First-principles data

## Y3Sc2In2N7 (space group R3m), neutral In-on-Sc antisite (site 1 of 2), 42-atom cell
GW (G₀W₀@PBEsol) results
calculated largest gap near E_F: 1.923 eV
calculated HOMO-LUMO gap: 1.923 eV

## rhombohedral K2TlSbCl6 (space group R3, no. 146), point defect Si_Sb, on 1 of 4 sublattice sites
HSE results
calculated largest gap near E_F: 1.398 eV
calculated HOMO-LUMO gap: 0.000 eV

## perovskite YGaO3 (space group Pnma, no. 62), point defect Al_Ga, on 1 of 8 sublattice sites
HSE results
calculated largest gap near E_F: 6.042 eV
calculated HOMO-LUMO gap: 6.042 eV

## tetragonal Hg2GeSe4 (space group I-4, no. 82), point defect Ga_Hg (site 2 of 2), on 1 of 10 sublattice sites
N12 results
calculated largest gap near E_F: 0.507 eV
calculated HOMO-LUMO gap: 0.000 eV
measured: undoped Hg2GeSe4 (I-4): optical gap 1.17 eV (at an unstated temperature, by diffuse reflectance)